First-principles data

formula  symmetry  case  functional  result  experimental value
Zn₂In₃  P4/mbm, No. 127  -  HISS  average DOS within approximately ±0.2 eV of the Fermi level 0.344 states/eV per atom  -
Nb5W3  P4/mmm  (110) surface, 6.8 Å film  HSE06  average DOS within approximately ±0.2 eV of the Fermi level 0.839 states/eV per atom  -
HfSb2  I4/mcm  (101) surface, 6.8 Å film  optPBE-vdW  average DOS within approximately ±0.2 eV of the Fermi level 0.568 states/eV per atom  -
L10 FeNi  -  -  LDA  average DOS within approximately ±0.2 eV of the Fermi level 0.651 states/eV per atom; average Fermi velocity 4.370 10⁵ m/s; spin polarization P close to the Fermi level -32.84 %; largest atomic spin magnetic moment 2.535 μ_B  FeNi (alloy, Fm-3m): ordered moment = 2.6 μB (for Fe, neutron diffuse scattering)
Fe₂Zr₃Si₄  -  (010)-oriented film, film thickness ~8 Å, plane indexed on the ordered lattice  HISS  average DOS within approximately ±0.2 eV of the Fermi level 0.286 states/eV per atom; spin polarization P close to the Fermi level -5.02 %; largest atomic spin magnetic moment 2.764 μ_B  -
La₃Ni₃Ge₂  -  (001)-oriented film, film thickness ~8 Å, plane indexed on the ordered lattice  PBEsol  average DOS within approximately ±0.2 eV of the Fermi level 0.966 states/eV per atom  -
Ag₉Cu  P4/mmm, No. 123  (101) surface plane, 8.5-Å-thick slab  PBEsol  average DOS within approximately ±0.2 eV of the Fermi level 0.309 states/eV per atom  -
SrPt₂Si  P6₂22, No. 180  (112̄0) surface plane, 4.1-Å-thick slab  HSE12s  average DOS within approximately ±0.2 eV of the Fermi level 0.291 states/eV per atom  -